[HSE06@PBE] indium antimonate (space group #152): calculated VBM–CBM gap = 3.40 eV
[r2SCAN+D3(BJ)] ordered Ga0.875Al0.125P0.375As0.625 (space group #8), (001) biaxial strain, ε = -1.6%: calculated VBM–CBM gap = 1.42 eV
[r2SCAN+rVV10] MoTiSe3Te (space group #156): calculated VBM–CBM gap = 0.00 eV
[GGA-PBE] inverse spinel magnesium gallate (space group #74), uniaxial [010] strain of -1.6%: calculated VBM–CBM gap = 2.52 eV
[rSCAN] ZrHf3C3As (space group #47): calculated VBM–CBM gap = 0.00 eV
[GGA-PBEsol] Ta2Hf3Se8Te2 (space group #156): calculated VBM–CBM gap = 0.00 eV
[HSE] germanium selenide, freestanding sheet, ε_biax = -1.5% in plane: calculated VBM–CBM gap = 1.00 eV
[GGA-PBE] ordered WSe0.5Te1.5 (space group #156): calculated VBM–CBM gap = 0.74 eV
[LDA] CdCl2-type nickel(II) chloride, (0001) biaxial strain, ε = -3%: calculated VBM–CBM gap = 0.30 eV [experimental value: unstrained NiCl2 (R-3m): band gap = 4.7 eV (single crystal, 100 K, photoconductivity)]
[LDA] In3AlSb3As (space group R3m) (remark: doubtful: the gap is so narrow that the bands may be crossed or inverted): calculated VBM–CBM gap = 0.03 eV
[SCAN] Al2GaAs3 (space group #63): calculated VBM–CBM gap = 0.00 eV
[LDA] TiSiC2 (space group #156): calculated VBM–CBM gap = 0.68 eV
[GW (G₀W₀@PBE)] zinc-blende ZnS (space group #216): calculated VBM–CBM gap = 3.13 eV [experimental value: band gap = 3.7 eV (sphalerite, 0 K)]
[GW (G₀W₀@PBE)] CsSbP2O8 (space group #147), uniaxial [0001] strain of +1.6%: calculated VBM–CBM gap = 6.03 eV
[PBE+D3(BJ)] LiBC (space group P63/mmc): calculated VBM–CBM gap = 0.91 eV
[GLLB-SC] Sn4S5Se3 (space group Cm), -2.4% biaxial strain in the (001) plane: calculated VBM–CBM gap = 0.95 eV [experimental value: unstrained SnS1.25Se0.75 (alloy, P-3m1): optical gap = 1.71 eV (300 K, piezoreflectance)]
[HSE06@PBE] GeBiGaSe4, sheet, on the lattice of GeBiSbSe4: calculated VBM–CBM gap = 0.91 eV
[GGA-PBEsol] HfNb3N4 (space group Imm2), +3% biaxial strain in the (100) plane, other dimensions held: calculated VBM–CBM gap = 0.00 eV
[HSE] Fe2OSe (space group #119) (remark: not the ground state): calculated VBM–CBM gap = 0.00 eV
[LDA] W2MoO9 (space group Cmmm), -1.5% biaxial strain in the (010) plane (remark: doubtful: the gap is so narrow that the bands may be crossed or inverted): calculated VBM–CBM gap = 0.10 eV
[PBE+U] VTiO4 (space group #11), (100) biaxial strain, ε = -1.5%: calculated VBM–CBM gap = 1.55 eV
[HSE06@PBE] Ga4SnCdO8 (space group #216): calculated VBM–CBM gap = 1.35 eV
[GGA-PBEsol] ZrTa6C7 (space group R-3m), +1% uniaxial strain along [0001]: calculated VBM–CBM gap = 0.00 eV
[WC] ordered MoSe1.5Te0.5 (space group #156), (0001) biaxial strain, ε = -3%: calculated VBM–CBM gap = 0.58 eV [experimental value: MoSe1.5Te0.5 (alloy, P63/mmc): optical gap = 1.42 eV (1 layer, photoluminescence peak)]